PtBrCl (Cc), biaxially strained by +1% in the (010) plane | rev-vdW-DF2 | calculated E_g (direct): 1.099 eV
Na2TaNbO6 (R-3), -3% uniaxial deformation along [0001], cell otherwise fixed | HSE06@PBE | calculated E_g (direct): 4.207 eV
ordered Ge1.5Sn1.5N4 (P-6), biaxially strained by +1.2% in the (0001) plane | HSE06@PBE | calculated E_g (direct): 1.562 eV
CsRbHfF6 (P3m1) | GW (G₀W₀@PBE) | calculated E_g (direct): 10.31 eV
ordered Sn0.125Si0.375Ge0.5 (P-43m), (111) biaxial strain, ε_∥ = -2.25%, ε_⊥ = 0 | B3PW91 | calculated E_g (direct): 1.273 eV
AlGaS3 (C2/m) | HSE06@PBE | calculated E_g (direct): 1.842 eV
BaSrTi2O6 (Amm2) | GGA-PBE | calculated E_g (direct): 2.296 eV; vs observed: BaSrTi2O6 (alloy, Pm-3m): smallest direct gap = 3.96 eV (film, optical transmittance)
MgPbCl2Br2 (Cm) | PBE+D3(BJ) | calculated E_g (direct): 3.694 eV
wurtzite ZnO (P63mc) | GW (G₀W₀@PBE) | calculated E_g (direct): 1.692 eV; vs observed: band gap = 3.37 eV (300 K)
cuprite (Cu2O), biaxially strained by +3% in the (111) plane | DFT-LDA | calculated E_g (direct): 0.411 eV; vs observed: unstrained Cu2O (Pn-3m): band gap = 2.0 eV (0 K)
ScInO3 (R3c), -4.5% biaxial strain in the (0001) plane | PBE0 | calculated E_g (direct): 5.160 eV
Ba2Zr2Ti3O12 (R-3) | AM05 | calculated E_g (direct): 3.008 eV